Simulation summary

PBE gives Ag (Im-3m) a volume per atom of 18.0 Å3/atom. In experiments on Ag (Fm-3m), the volume is 16.87 Å³/atom (diffraction).